DFT results

HSE06 run on SnGaMn [I4mm], +1.5% equibiaxial strain in (001), other strain components zero finished: calculated band gap E_g = 0.00 eV
HSE06 run on FeSn2 [Fmmm] finished: calculated band gap E_g = 0.00 eV
HSE06 run on Na₆SrF₈ [R3̄] finished: calculated band gap E_g = 7.70 eV
GW (G₀W₀@HSE06) run on NaScGeO4 [I-4] finished: calculated band gap E_g = 6.95 eV
HSE06 run on Ti₆C₃N₂ [C2/m] finished: calculated band gap E_g = 0.00 eV
HSE06 run on wurtzite-stannite CdCu₂SiS₄, under uniaxial strain of -1.5% in the [010] direction finished: calculated band gap E_g = 2.33 eV; vs expt.: unstrained CdCu2SiS4 (orthorhombic, Pmn21): band gap = 2.45 eV
GW (G₀W₀@PBE) run on baddeleyite titanium dioxide finished: calculated band gap E_g = 3.62 eV; vs expt.: TiO2 (anatase, I41/amd): band gap = 3.21 eV (powder, UV-vis diffuse reflectance)
HISS run on AlYSbAsO₈ [I4̄m2], using the YScSbAsO₈ cell parameters finished: calculated band gap E_g = 4.14 eV
HSE06 run on MnSr₂O₂Cl₂ [I4/mmm], +1.6% strain along [001], no Poisson relaxation finished: calculated band gap E_g = 1.32 eV
rSCAN run on AlPt [P3m1] finished: calculated band gap E_g = 0.00 eV; vs expt.: AlPt (cubic chiral B20 (FeSi type), P213): band gap = 0 eV (metallic, no gap)
r2SCAN0 run on rubidium tellurate [I4/mmm] finished: calculated band gap E_g = 3.92 eV
r2SCAN run on In₇P₂As₂Sb₃ [R3m], under uniaxial strain of -2.4% in the [0001] direction finished: calculated band gap E_g = 0.00 eV
HSE06 run on cadmium gallium selenide [P4̄2m] finished: calculated band gap E_g = 1.93 eV; vs expt.: CdGa2Se4 (I-4): band gap = 2.43 eV (single crystal, photoelectric measurements)
PBEsol+DMFT run on barium cuprate [Cmmm] finished: calculated band gap E_g = 0.00 eV
HSE06 run on Li₂Na₂Cs₄TeSe₃ [Fmm2], at 1.5 gigapascals finished: calculated band gap E_g = 3.29 eV
HSE06 run on ThHfCl₈ [I4̄m2] finished: calculated band gap E_g = 4.61 eV
HSE06 run on Zr₃HfCN₃ [Pm3̄m] finished: calculated band gap E_g = 0.00 eV
RS-DDH run on Zn₂MgTe₃ [P3m1] finished: calculated band gap E_g = 2.30 eV
sX-LDA run on BSiPN4 [R3] finished: calculated band gap E_g = 5.33 eV
HSE06 run on Cd2Zn2S3Te [R3m], -2% biaxial strain in the (0001) plane finished: calculated band gap E_g = 0.35 eV
r2SCAN run on LiAg₂AsTe₂Se₂ [C2] finished: calculated band gap E_g = 0.28 eV
HSE03 run on NbZrHfTe₆ [P3m1], under biaxial strain of +0.8% in the (0001) plane finished: calculated band gap E_g = 0.00 eV
HISS run on copper germanium telluride [Imm2], -2.25% strain along [001], no Poisson relaxation finished: calculated band gap E_g = 0.00 eV
HISS+SOC run on AgCuZrMg [F4̄3m], using the MgZrAuAg cell parameters finished: calculated band gap E_g = 0.00 eV
HSE06 run on Zn₂Hg₂CdSe₅ [R3m] finished: calculated band gap E_g = 0.82 eV
HSE06 run on BaCu2O2 [I41/amd], at 3 GPa finished: calculated band gap E_g = 2.72 eV
MS0 run on LaCaAuAg [F-43m], on the lattice of SrCaAuAg finished: calculated band gap E_g = 0.00 eV
HSE06 run on Al₃CdN [Pm3̄m], using the CdSc₃N cell parameters finished: calculated band gap E_g = 0.00 eV
HSEsol+SOC run on GaIn₃SbAs₃ [R3m] finished: calculated band gap E_g = 0.00 eV
r2SCAN run on Hg₂PbS₃ [Cc] (remark: doubtful: the cell's symmetry or starting geometry may have kept it from a lower structure) finished: calculated band gap E_g = 1.24 eV
LDA (VWN) run on AgLaBaS₃ [Cmcm], under uniaxial strain of +3% in the [001] direction finished: calculated band gap E_g = 1.78 eV
HSE06 run on alpha-quartz germanium dioxide [P3₁21], under biaxial strain of -1.5% in the (0001) plane finished: calculated band gap E_g = 5.52 eV; vs expt.: unstrained GeO2 (hexagonal, quartz type, P3121): band gap = 6.6 eV